Compound & Space group & System & Method & Result & measured \\
\hline
monoclinic Mo-W-Mn-Pt compound Mo$_2$WMn$_6$Pt$_3$ & C2/m, #12 & - & GGA-PBEsol & V/N 12.9 Å³/atom & - \\
monoclinic cadmium zinc selenide CdZnSe$_2$ & Cm, #8 & - & r²SCAN & V/N 25.6 Å³/atom & - \\
orthorhombic magnesium cadmium telluride MgCdTe$_2$ & Pmc2$_1$, #26 & - & HSEsol & theoretical band gap E$_g$ 2.35 eV & - \\
MgHfPd2 & P4/mmm & - & MACE-MPA-0 (machine-learned potential) & V/N 17.5 Å³/atom & - \\
orthorhombic Hf-Au-Ni compound Hf$_2$AuNi & Amm2, #38 & - & LDA & formation enthalpy -0.48 eV per atom & - \\
trigonal tin silicide SnSi$_7$ & P3m1, #156 & -1.6% [1$\bar{1}$00] uniaxial strain & GGA-PBEsol & D(E) averaged from about 0.2 eV below to about 0.2 eV above E$_F$ 0.106 states/eV per atom; strain energy E$_s$ 1.612 meV atom⁻¹; applied uniaxial stress (σ > 0 for tension) -1.667 GPa & - \\
ordered K$_{0.5}$Rb$_{1.5}$PtH$_{2}$ & No. 115 & -2.4% uniaxial deformation along [100], cell otherwise fixed & HSE06 & theoretical band gap E$_g$ 2.83 eV & - \\
orthorhombic Cs$_2$K$_2$H$_3$Br & Pmmm, #47 & - & vdW-DF3-opt2 & theoretical band gap E$_g$ 2.56 eV & - \\
orthorhombic Pt$_2$SeS & Fmmm, #69 & -2.25% [100] uniaxial strain & OFR2 & strain energy E$_s$ 4.325 meV atom⁻¹; applied uniaxial stress (σ > 0 for tension) -2.964 GPa & - \\
Zr2Cu2GeSiSb2 & P-4m2 & - & MN12-SX & theoretical band gap E$_g$ 0.00 eV & - \\
Mn2GaGe & I4mm & - & r²SCAN & lattice constant a 2.877 Å; c lattice constant 15.27 Å; mass per unit volume 6.628 g/cm³; avg. NN distance r$_{NN}$ 2.566 Å & - \\
CrCl3 & R-3c & on the lattice of MoCl3 & HSE06 & theoretical band gap E$_g$ 2.91 eV & unstrained CrCl3 (monoclinic layered, C2/m): optical gap = 3.1 eV (optical transmission) \\
trigonal lithium yttrium telluride LiYTe$_2$ & P$\bar{3}$m1, #164 & - & GGA-PBEsol & V/N 27.3 Å³/atom & - \\
tetragonal Ta-Fe-Ni-Ga compound TaFeNiGa & I$\bar{4}$m2, #119 & - & r²SCAN & lattice constant a 4.203 Å; c lattice constant 5.941 Å; mass per unit volume 11.56 g/cm³; avg. NN distance r$_{NN}$ 2.573 Å; mean Ga–neighbor distance (8 nearest neighbors) 2.573 Å & - \\
L12 LaPb3 & Pm-3m & - & r²SCAN & lattice constant a 4.948 Å; mass per unit volume 10.42 g/cm³; avg. NN distance r$_{NN}$ 3.499 Å; mean La–neighbor distance (12 nearest neighbors) 3.499 Å & a = 4.893 Å (cubic) \\
rhombohedral MgZn$_4$S$_4$Se & R3m, #160 & +3% (0001) biaxial strain, out-of-plane dimension fixed & r²SCAN & frequency of the lowest Γ-point optical mode (negative values denote imaginary frequencies) 44.76 cm-1; ε$_∞$ (isotropic average) 5.244; polarization-averaged long-wavelength refractive index 2.290; extraordinary minus ordinary refractive index -0.047 & - \\